Simulation summary

crystal & symmetry & case & theory & remark & result & lab value \\
\hline
NbCo2Cu & I4/mmm, tetragonal & - & MACE-MPA-0 (machine-learned potential) & without LO-TO splitting & highest zone-center phonon frequency 238 cm-1 & - \\
Hf4Pt3Ag & Pm, monoclinic & - & HSE06 hybrid DFT & - & density of states within about 0.2 eV of the Fermi level 0.342 states/eV per atom & - \\
L21 AuAgZn2 & - & - & MACE-MPA-0 (machine-learned potential) & - & shear modulus (Hill average) 18.63 GPa; Young's modulus (Hill average) 52.69 GPa; elastic constant C11 107.5 GPa; elastic constant C12 100.1 GPa; elastic constant C44 45.77 GPa; Poisson's ratio (Hill average) 0.414 & - \\
C6H2F4O2 & P2_1/c, monoclinic & under 2 GPa pressure & HSE06+D3 & - & longest distance from C to its first shell of neighbours 1.383 Å; change in volume -9.824 % & - \\
GaCu2Ag & P4/mmm, tetragonal & - & HSE06 hybrid DFT & - & volume 14.2 Å³/atom & - \\
Cu4ZnHgGe2S2Se6 & Cm, monoclinic & - & r2SCAN meta-GGA & doubtful: the gap is so narrow that the bands may be crossed or inverted & calculated band gap 0.11 eV & - \\
Sc5SnSe4 & I4/m & - & GGA-PBEsol & - & volume 20.7 Å³/atom & - \\
K2SiAs2 & Ibam & - & r2SCAN meta-GGA & - & lattice constant a 7.003 Å; lattice constant b 13.32 Å; lattice constant c 6.358 Å; density 2.868 g/cm³; mean distance to the nearest neighbour 2.794 Å & a = 6.999 Å (quoted from Hurng et al., on the paper's own axes) \\